Simulation summary

Ba2FeAgO6 (Fm-3m) by WC (remark: not the ground state) -> total magnetic moment per atom 0.4 μB/atom
TaCo (Pm-3m) by TPSS (remark: not the ground state) -> total magnetic moment per atom 0.9 μB/atom
CdV2Te4 (C2/m), on the lattice of MgV2Te4 by HSE06 -> total magnetic moment per atom 0.6 μB/atom
MnAu5 (P-62m), at 9 GPa by HSE06 -> total magnetic moment per atom 0.8 μB/atom
Li3IrO4 (Cmmm) by LAK (remark: not the ground state) -> total magnetic moment per atom 0.2 μB/atom
ReNb2S2Se4 (P3m1) by mTASK -> total magnetic moment per atom 0.3 μB/atom
FePO (P21/c) by PBEsol -> total magnetic moment per atom 0.3 μB/atom
L10 CoPt (P4/mmm), -1% uniaxial strain along [001] by optB88-vdW -> total magnetic moment per atom 1.1 μB/atom [expt.: unstrained CoPt (P4/mmm): net moment 1.2 μB/atom]
RbVI3 (P63/mmc), on the lattice of CsVI3 by B3LYP -> total magnetic moment per atom 0.6 μB/atom
TiAlCo2 (P4/mmm) by r2SCAN+SOC -> total magnetic moment per atom 0.3 μB/atom [expt.: TiAlCo2 (Fm-3m): saturation moment per atom 0.185 μB]
Zr2VMo (Fm-3m) by AM05 (remark: not the ground state) -> total magnetic moment per atom 0.7 μB/atom
SrIr2O6 (P-31m) by r2SCAN+SOC (remark: doubtful: the run may have ended in a false, metastable or unconverged electronic or spin state) -> total magnetic moment per atom 0.1 μB/atom
vanadium(III) oxide bromide (Pmmn) by rVV10 -> total magnetic moment per atom 0.7 μB/atom
FeAuF6 (R-3), +1.6% biaxial strain in the (10-10) plane by PBEsol+SOC -> total magnetic moment per atom 0.4 μB/atom
B2 NiMn (Pm-3m), +1.5% uniaxial strain along [111] by LDA -> total magnetic moment per atom 2.2 μB/atom
Cs2NiF5 (P4/mmm) by sX-LDA -> total magnetic moment per atom 0.0 μB/atom
CeScSi (I4/mmm) by PBEsol -> total magnetic moment per atom 0.3 μB/atom
Ni5Ag3 (Cmmm), on the lattice of Pd5Ag3 by AM05 -> total magnetic moment per atom 0.4 μB/atom
TiRe3S6Te2 (P3m1) by PBEsol -> total magnetic moment per atom 0.0 μB/atom
Na2FeBr4 (Cmmm) by HISS -> total magnetic moment per atom 0.6 μB/atom
FeBr4 (Cmmm) by r2SCANh -> total magnetic moment per atom 0.0 μB/atom
CoPt8 (I4/mmm), at 15 GPa by r2SCAN (remark: doubtful: two programs disagree under PBEsol) -> total magnetic moment per atom 0.4 μB/atom
ScMn2Si2 (I4/mmm) by WC -> total magnetic moment per atom 0.7 μB/atom
Ba2V2Se2OF2 (I4/mmm) by PBEsol+SOC (remark: not the ground state) -> total magnetic moment per atom 0.6 μB/atom
TiNbO4 (I-4m2), +2% uniaxial strain along [001] by optB88-vdW+SOC -> total magnetic moment per atom 0.1 μB/atom
Cr2O (P-3m1), on the lattice of V2O by r2SCAN -> total magnetic moment per atom 1.4 μB/atom
FeNi4 (Immm), +3% biaxial strain in the (100) plane by HSE06 -> total magnetic moment per atom 1.3 μB/atom [expt.: unstrained FeNi4 (fcc, Fm-3m): saturation moment per atom 1 μB (0 K)]
AgCr4NiTe8 (F-43m) by OFR2 -> total magnetic moment per atom 0.8 μB/atom
cubic Mn2FeGa by HSE12 -> total magnetic moment per atom 2.9 μB/atom [expt.: Mn2FeGa (tetragonal Heusler (D0_22-type), I4/mmm): saturation moment per atom 0.1775 μB (5 K, magnetometry)]
DySc4 (I4/mmm) by LDA (VWN) -> total magnetic moment per atom 0.9 μB/atom
Sr2IrRuFe2Sn4 (C222) by LDA -> total magnetic moment per atom 0.3 μB/atom
Mg2NiO3 (Immm), -1.5% uniaxial strain along [100], other dimensions held by HSE06 -> total magnetic moment per atom 0.0 μB/atom